Calculated properties

GaIn4LuN6 (C2/m) by PBEsol -> formation energy -0.2 eV per atom
La2SbSe (C2/m) by mBEEF -> volume 32 Å³ per atom
BiCa2Sb2 (Immm), +1.2% (100) biaxial strain by rev-vdW-DF2 (remark: without LO-TO splitting) -> highest zone-center phonon frequency 175 cm⁻¹
BInPSb (R3m) by r2SCAN+SOC (remark: doubtful: it includes the strain energy of another functional's geometry) -> formation energy 0.2 eV per atom
Cs4Pt2S2SeTe (Cm), external pressure of 2 GPa by WC -> computed smallest direct gap 1.196 eV
Ca3MgAg2 (P4/mmm) by r2SCAN+SOC -> volume 27 Å³ per atom
Mg4Hg2Te3S3 (P1) by r2SCAN (remark: without LO-TO splitting) -> highest zone-center phonon frequency 354 cm⁻¹
B2Mo3 (P4/mbm) by r2SCAN -> density 9.046 g/cm³, mean distance to the nearest neighbour 2.192 Å, lattice constant a 6.011 Å, lattice constant c 3.144 Å, mean distance from the Mo site to its first shell of neighbours 2.499 Å [lab value: density = 9.071 g/cm³ (X-ray density), a = 6, c = 3.1 Å (tetragonal)]
HgMg4Te6Zn (P3m1) by r2SCAN (remark: doubtful: two programs disagree under PBEsol) -> volume 33 Å³ per atom
SrAu2Sn (R-3m) by SOGGA11 -> volume 27 Å³ per atom
W2CuPt (P4/mmm) by HSE06 -> computed band gap 0.0 eV
GeHf2N (P6_3/mmc), -2.4% (0001) biaxial strain by HSE06 -> volume 15 Å³ per atom
HfPtSi (F-43m) by r2SCAN -> volume 19 Å³ per atom [lab value: HfPtSi (Pnma): volume = 15.91 Å³/atom (diffraction)]
Cd3S3TeZn (R3m) by vdW-DF -> lowest optical phonon at the zone centre (negative if imaginary) 26.74 cm⁻¹
PtAu2Zn (P4/mmm) by PBEsol -> elastic Debye temperature 248.4 K
Ba2O4PbSr (P4/mmm) by r2SCAN -> hole mass (harmonic mean over directions) 0.227 m_e, highest zone-centre vibration of the computed cell 280.0 cm⁻¹
Se2Te2TiZr (P3m1), ε_[11-20] = +0.5%, uniaxial by HSE06+D3(BJ) -> density of states within about 0.2 eV of the Fermi level 0.201 states/eV per atom, energy relative to the unstrained cell 0.213 meV/atom, uniaxial stress, positive in tension 0.491 GPa
BeCd2S2Se2Zn (Pm) by r2SCAN+D3(BJ)+SOC -> formation energy -0.9 eV per atom
Ga2N5PSi2Sr2 (P1), using the Sr2Al2Si2PN5 cell parameters by PBEsol -> lowest optical phonon at the zone centre (negative if imaginary) 98.60 cm⁻¹, mean electronic relative permittivity 6.303, long-wavelength refractive index (mean over directions) 2.510
Cd2SSe (P-4m2), 4/4 superlattice by PET-OMat-S (machine-learned potential) (remark: doubtful: the k-mesh, or the interpolation on it, may be too coarse) -> mean lattice thermal conductivity at 300 K 6.271 W/(m K), lattice thermal conductivity along the c axis at 300 K 5.980 W/(m K), mean lattice thermal conductivity at 300 K with a single isotope of each element 6.406 W/(m K)
CdSn3Sr2 (Cm) by PBEsol -> lowest optical phonon at the zone centre (negative if imaginary) 53.68 cm⁻¹, electron-phonon coupling constant λ 0.497, electrons' mean free path at 300 K 4.359 nm
yttrium sesquioxide (Y2O3) (Pbcn), external pressure of 5 GPa by r2SCAN -> volume 14 Å³ per atom [lab value: Y2O3 (Ia-3) at ambient pressure: volume = 14.87 Å³/atom (diffraction)]
Ag2CuGeS4 (I-4) by SevenNet-l3i5 (machine-learned potential) -> shear modulus (Hill average) 12.58 GPa, Young's modulus (Hill average) 35.25 GPa, elastic constant C11 71.06 GPa, elastic constant C12 59.70 GPa, elastic constant C13 52.96 GPa, elastic constant C33 65.23 GPa
K2MgSiS4 (I-42m) by PBEsol -> volume 23 Å³ per atom
Fe4GeSi3Y2 (Amm2) by PET-OMat-S (machine-learned potential) -> bulk modulus 133 GPa
BaPbCdO2Br2 (Cm) by PBEsol -> hole mass (harmonic mean over directions) 1.930 m_e, shear modulus (Hill average) 15.89 GPa, Young's modulus (Hill average) 41.42 GPa, Poisson's ratio (Hill average) 0.303, longitudinal speed of sound in a polycrystal 2.955 km/s
TaAu3 (P4/mmm) by LDA -> density of states within about 0.2 eV of the Fermi level 0.543 states/eV per atom, mean Fermi velocity 6.521 10⁵ m/s
palladium (Pd) (Fm-3m), ε_[110] = +1.2%, uniaxial by r2SCAN -> electron-phonon coupling constant λ 0.392, electrons' mean free path at 300 K 7.584 nm
As2Ga3InP2 (Cm) by rev-vdW-DF2 -> computed smallest direct gap 0.590 eV
Mg2SeTe3Zn2 (Cm) by r2SCAN+D3(BJ)-ATM (remark: doubtful: it includes the strain energy of another functional's geometry) -> formation energy -0.8 eV per atom
GeHfO8Si2 (Cmm2) by LDA -> volume 9 Å³ per atom
Ca2Ag2SeTeF2 (P4mm), on the lattice of Sr2Ag2SeTeF2 by PBEsol -> computed smallest direct gap 0.710 eV